Calculated properties

compound & symmetry & case & lab value & functional & remark & result \\
\hline
Ruddlesden–Popper cesium tetrachlorocadmate & - & - & formation enthalpy -1326 kJ/mol, or -1.963 eV/atom (powder, 298.1 K, solution calorimetry) & PBE & - & formation energy -1.67 eV per atom \\
FeB-type titanium monosilicide & Pnma & (010) slab, 9.1 Å thick layer & - & r²SCAN & - & density of states within about 0.2 eV of the Fermi level 0.510 states/eV per atom \\
KMnS$_2$ & C2/c & - & - & revPBE & doubtful: the gap is so narrow that the bands may be inverted & hole mass (harmonic mean over directions) 1.524 m_e \\
Ge$_2$SiN$_4$ & P2$_1$/m & (010) slab, 7.6 Å thick layer & - & LDA & doubtful: it includes the strain energy of another functional's geometry & surface energy 2.55 J/m² \\
BeNi$_3$Al$_2$ & - & (010)-oriented slab, slab thickness ca. 12 Å, Miller indices {110} in the underlying cubic lattice, Ga substitution at the outermost Al positions & - & PBEsol & - & density of states within about 0.2 eV of the Fermi level 0.525 states/eV per atom \\
V$_3$CrTe$_6$ & R$\bar{3}$ & - & - & PBE & doubtful: the cell and its end members may not have kept one structure & energy of mixing from V2Te3 and Cr2Te3 in the R-3 structure -3.726 meV/atom \\
clinocervantite (diantimony tetroxide) & - & (100) slab, 8.7 Å thick layer & - & LAK & - & work function 7.05 eV \\
LiMgZnMn$_3$O$_8$ & R3m & - & - & PBEsol & - & magnetic moment 0.57 μB per atom \\
V$_{10}$B$_4$PbSi & I422 & - & - & LAK & doubtful: it includes the strain energy of another functional's geometry & formation energy -0.45 eV per atom \\
Ba2OS & R-3m & (11-20) surface, 8.3 Å film & - & HSEsol & - & electron affinity 1.38 eV \\
NiO & I4/mmm & under +2.4% of biaxial strain in the (001) plane & - & PBE & not the ground state & lattice constant a 3.045 Å \\
Sn$_2$SeS$_3$ & P$\bar{3}$m1 & two-dimensional crystal, 3L & - & RPBE+D3 & - & calculated band gap 1.26 eV \\
TiFeB2 & Pmn21 & (100) surface, 6.0 Å film & - & r²SCAN & not the ground state; doubtful: it includes the strain energy of another functional's geometry & surface energy 3.28 J/m² \\
InYSc$_2$N$_4$ & Pmm2 & neutral N vacancy defect (site 2 of 4), 32-atom cell, chemical potentials of the pure elements & - & PET-OMat-S (machine-learned potential) & - & formation energy 1.98 eV \\
BAs (boron arsenide) & P$\bar{6}$m2 & two-dimensional crystal, 2L & - & HSE06@PBE & - & ionization energy 5.18 eV \\
CdO & Fm-3m & (110) surface, 6.6 Å film & - & r²SCAN+rVV10 & - & density of states within about 0.2 eV of the Fermi level 0.150 states/eV per atom \\
SnHgSeTe & Pm & Al-on-Hg substitution (next to 1 Se and 5 Te), biaxial ε$_∥$ = -1.6% on (100) ≡ {100}_tet, doping level 1/8 & - & LDA & - & density of states within about 0.4 eV of the Fermi level 0.333 states/eV per atom \\
MgSiN$_2$ (magnesium silicon nitride) & R$\bar{3}$m & (10$\bar{1}$0) slab, 4.9 Å thick layer & bulk MgSiN2 (wurtzite-type superstructure, orthorhombic, Pna21): band gap 5.6 eV (powder, X-ray absorption and emission spectroscopy) & PBEsol & - & calculated band gap 0.00 eV \\
MoSe$_2$ (molybdenum diselenide) & - & two-dimensional crystal & - & HSE03 & - & ionization energy 5.64 eV \\
B2 CoFe & - & (110) slab, 10.0 Å thick layer & - & PBE & - & surface energy 2.29 J/m² \\
SnSi$_5$C$_6$ & P3m1 & neutral C-on-Si antisite (site 1 of 5), supercell of 36 atoms & - & PBE & - & mean outward shift of the defect site's first shell of neighbours -0.229 Å; largest shift of a host atom 0.231 Å \\
SnSi4C5 & R3m & Bi substituting for Si (site 3 of 4), 1 in 16 & - & PBEsol & - & lattice constant a 3.208 Å; lattice constant c 39.45 Å; mean distance from the doped site to its 4 nearest neighbours 2.174 Å; change in volume per atom 2.877 % \\
Sb$_2$STe$_2$ & R3m & - & - & LDA (VWN) & - & calculated smallest direct gap 0.449 eV \\
PbGeSe2 & - & sheet & - & PBEsol & - & lattice constant a 4.112 Å; lattice constant b 4.333 Å; mean distance to the nearest neighbour 2.627 Å; height between the outermost atoms 2.753 Å; mean distance from Pb to its 5 nearest neighbours 2.945 Å \\